First-principles data

Formula; Symmetry; Theory; Remark; net magnetic moment μ [μB per atom]; observed
Y8Sc7SbO24; P-1; r²SCAN0; -; 0.00; -
rhombohedral S3 Sb4; R-3m, no. 166; rev-vdW-DF2; -; 0.00; -
monoclinic Cd1 In1 Li1 Se3; P21, no. 4; r²SCAN+rVV10; -; 0.00; -
double perovskite Mn2FeReO6; -; r²SCAN+U; -; 0.00; saturation moment per atom = 0.5 μB (magnetisation)
tetragonal C1 Mn6 N1 Zn2; P4/mmm, no. 123; r2SCAN; the magnetic order is undecided; 0.58; -
half-Heusler TiIrSn; -; r2SCAN; -; 0.32; -
monoclinic Hf2 S3 Se3; Pm, no. 6; optB88-vdW; -; 0.00; -
hexagonal Hf1 Ni2 Si1; P63/mmc, no. 194; r2SCAN; the magnetic order is undecided; 0.04; -
orthorhombic Bi1 Nb1 O6 Ti1; Pna21, no. 33; r²SCAN+U; -; 0.00; -
orthorhombic Al2 Ba3 P4; Pnma, no. 62; r2SCAN; -; 0.00; -
tetragonal Ga2 Sb1 Se1; P4/mmm, no. 123; r²SCAN+rVV10; -; 0.00; -
tetragonal Pt3 V2; I4/mmm, no. 139; r2SCAN; -; 0.00; -